Simulation summary

Task: estimate the HSEsol result for Mn3Al2Si (Cmmm) (constrained to the Mn3Al2Ge lattice).
Answer: magnetic moment per atom 1.58 μB per atom

Task: estimate the EV93 result for Rb2NiF4 (I4/mmm) (all spins aligned parallel).
Answer: magnetic moment per atom 0.29 μB per atom

Task: estimate the PBEsol result for Zr3VO (Cmcm) (antiferromagnetic order between adjacent (001) planes).
Answer: magnetic moment per atom 0.00 μB per atom

Task: estimate the r²SCAN result for cubic perovskite CsMnCl3 (ε_biax = -3% in the (001) plane).
Answer: magnetic moment per atom 0.00 μB per atom

Q: What does PBEsol+D3(BJ)-ATM give for UAuGa (P6_3/mmc)?
A: The magnetic moment per atom is 0.88 μB per atom.

Q: What does r2SCAN+D3(BJ) give for C2CuN2Se2 (C2/m) (at a pressure of 0.5 GPa) (remark: doubtful)?
A: The magnetic moment per atom is 0.09 μB per atom.

Q: What does PBEsol give for Co2Pd2Ni3 (Cm) (under +4.5% shear between [010] and [100])?
A: The magnetic moment per atom is 0.90 μB per atom.

Experimentally, unstrained Fe2CoSi (F-43m) has a saturation moment per atom of 1.22 μB (polycrystal, 5 K, SQUID magnetometry at 5 T).
Q: What does PBEsol give for inverse Heusler Fe2CoSi (F-43m) (+1% biaxial strain in the (001) plane)?
A: The magnetic moment per atom is 1.22 μB per atom.

Task: estimate the HSE06 result for CrHfF6 (I4/mmm) (at a pressure of 6 GPa).
Answer: magnetic moment per atom 0.50 μB per atom

Task: estimate the PBEsol result for TaCo (R-3m).
Answer: magnetic moment per atom 0.39 μB per atom

Task: estimate the PBEsol result for NaTbSe2 (R-3m) (ε_biax = +1.5% in the (11-20) plane).
Answer: magnetic moment per atom 1.50 μB per atom

Q: What does BEEF-vdW give for AgCo4Ni3 (P3m1) (ε_biax = -1.5% in the (0001) plane)?
A: The magnetic moment per atom is 1.06 μB per atom.